Computed values

Formula	Space group	System	measured	Functional	Remark	Result
tetragonal CMgZn	P4₂22	-	-	DFT (PBEsol)	-	E_onset (α = 10 μm⁻¹) 1.944 eV; power reflection coefficient at 589 nm 35.05 %; real refractive index (589 nm) 3.809; extinction coefficient at 589 nm 0.575; real refractive index (193 nm) 1.797; extinction coefficient at 193 nm 2.783
triclinic AsGa₃In₃NP₄	P1	-	-	hybrid DFT (HSE06)	-	V/N 21.4 Å³/atom
rhombohedral In₂O₄Pb	R3̄m	-	-	SCAN+rVV10	-	electronic density of states near the Fermi level (within about 0.2 eV) 0.115 states/eV per atom
tetragonal CeNiRhSbSn	P4/nmm	-	-	PET-OMat-S (machine-learned potential)	without LO-TO splitting	ω_max(Γ) 261 cm⁻¹
orthorhombic AgCs₃Ge₄	Pmmn	-	-	MACE-MPA-0 (machine-learned potential)	-	B0 16 GPa
triclinic C₁₅H₁₀O₂	P1̄	3 GPa	C15H10O2 (P-1) at ambient pressure: volume = 9.78 Å³/atom (296 K, diffraction)	HSE06+D3	-	V/N 8.2 Å³/atom
cubic CaF₆Ti	Fm3̄m	-	-	WC	-	calculated minimum vertical band gap 4.898 eV
trigonal Hf₃SeTe₅	P3m1	-	-	mBEEF	-	calculated bandgap energy 0.00 eV
Ca2Al2Te5	P-3m1	-0.8% biaxial strain in the (0001) plane	-	HSE06+D3	-	calculated minimum vertical band gap 1.132 eV; strain energy Es 1.007 meV atom⁻¹; mean in-plane normal stress in the tension-positive convention -0.600 GPa
cubic Cu₂GaMn	Fm3̄m	input structure in space group I4/mmm	-	PBEsol+DMFT	-	largest local d moment surviving at long times in the paramagnet 3.447 Bohr magnetons; max. instantaneous d moment 3.598 Bohr magnetons
CaWAs3	C2/m	-	-	DFT (PBEsol)	-	V/N 24.0 Å³/atom
monoclinic Ag₄Ge₂S₄SeTe	Cm	(001)-plane biaxial strain: +2%, cell clamped out of plane	-	DFT (r2SCAN)	-	electron effective mass 0.13 m₀
tetragonal Co₃NbRu₃Ta	P4̄m2	-	-	DFT (PBEsol)	-	calculated bandgap energy 0.00 eV
Mg3Y2Lu2Co2	Pm	-	-	DFT (r2SCAN)	-	electronic density of states near the Fermi level (within about 0.4 eV) 0.818 states/eV per atom; ΔE relative to the P2/m configuration -7.243 meV atom⁻¹
rhombohedral Al₅W	R32	-	-	TM	-	V/N 15.0 Å³/atom
monoclinic BaPb₂S₄Sr	P2/m	at the lattice parameters of BaSrPb₂Se₄	-	DFT (PBEsol)	-	GH 23.95 GPa; E_VRH 57.98 GPa; Hill-averaged Poisson ratio 0.211; polycrystalline P-wave velocity 3.540 km s⁻¹; transverse sound velocity vt of the polycrystalline aggregate 2.143 km s⁻¹
6H-Ba₃O₉SrTa₂	-	under biaxial strain of +0.8% in the (0001) plane	-	DFT (PBEsol)	-	strain energy Es 0.948 meV atom⁻¹; mean in-plane normal stress in the tension-positive convention 1.298 GPa
MgCo3V4O12	Im-3	-	-	DFT (r2SCAN)	-	calculated bandgap energy 0.00 eV
tetragonal Cd₂MoO₈W	I4̄	-	-	DFT (r2SCAN)	-	heat of formation -2.00 eV per atom
LuI3O9	P21/c	-	-	hybrid DFT (HSE06)	-	calculated minimum vertical band gap 5.427 eV
monoclinic C₅FeO₅	C2/c	3 GPa	-	r²SCAN+rVV10	doubtful	hole effective mass (harmonic mean over directions) 5.185 m₀
beta-Mo₂N	-	-	-	MS1	-	electronic density of states near the Fermi level (within about 0.2 eV) 0.659 states/eV per atom
tetragonal NPbPt	P4₂/mmc	-	-	HSE12s	-	electronic density of states near the Fermi level (within about 0.2 eV) 0.271 states/eV per atom
orthorhombic Cr₂HfN₂V	Amm2	-	-	DFT (PBEsol)	-	V/N 11.0 Å³/atom